Calculated properties

| Crystal | Space group | Case | Method | Cell volume per atom [Å3/atom] | measured |
|---|---|---|---|---|---|
| orthorhombic CaSc2O4 | Pnma | +1.5% uniaxial strain parallel to [010] | DFT-r2SCAN | 11.9 | unstrained CaSc2O4 (Pnma): volume 12.20 Å³/atom (diffraction) |